Simulation summary

## hexagonal AuGaS2 (P-6m2)
HSE03 results
calculated band gap: 0.00 eV

## HfReS3Se (P3m1), on the lattice of MoReS3Se
LDA results
calculated band gap: 0.00 eV

## tetragonal LaBi2O4Cl (P4/mmm), +2.25% shear strain between [110] and [001]
GW (G0W0@PBE) results
calculated band gap: 1.92 eV
observed: unstrained LaBi2O4Cl (P21/c): band gap = 2.79 eV (powder, optical absorption edge)

## monoclinic In2GaN3 (Cm)
HSEsol results
calculated band gap: 1.00 eV

## triclinic SrGe2O5 (P-1)
GGA-PBEsol results
calculated band gap: 2.46 eV

## HfTi3AlN3 (P-6m2)
LAK results
calculated band gap: 0.00 eV

## orthorhombic InGaAlP3 (Imm2), +3% biaxial strain in the (001) plane
GW (G0W0@PBE) results
calculated band gap: 1.80 eV

## monoclinic Ta2NbVO10 (Pm)
GGA-PBE results
calculated band gap: 1.46 eV

## orthorhombic Mg2ZnO3 (Immm), -1% biaxial strain in the (010) plane
HSE06@PBE results
calculated band gap: 4.60 eV

## tetragonal indium(II) selenide (InSe) (I4/mcm)
GGA-PBE results
remark: doubtful: the k-points may have missed a band edge, or a crossing of bands
calculated band gap: 0.31 eV
observed: InSe (phase not stated): band gap = 1.3 eV (300 K)

## PbZrO3 (P4mm), -1.5% biaxial strain in the (001) plane
HSE06@PBE results
calculated band gap: 3.21 eV

## antifluorite dilithium telluride
r2SCAN+D3(BJ) results
calculated band gap: 2.91 eV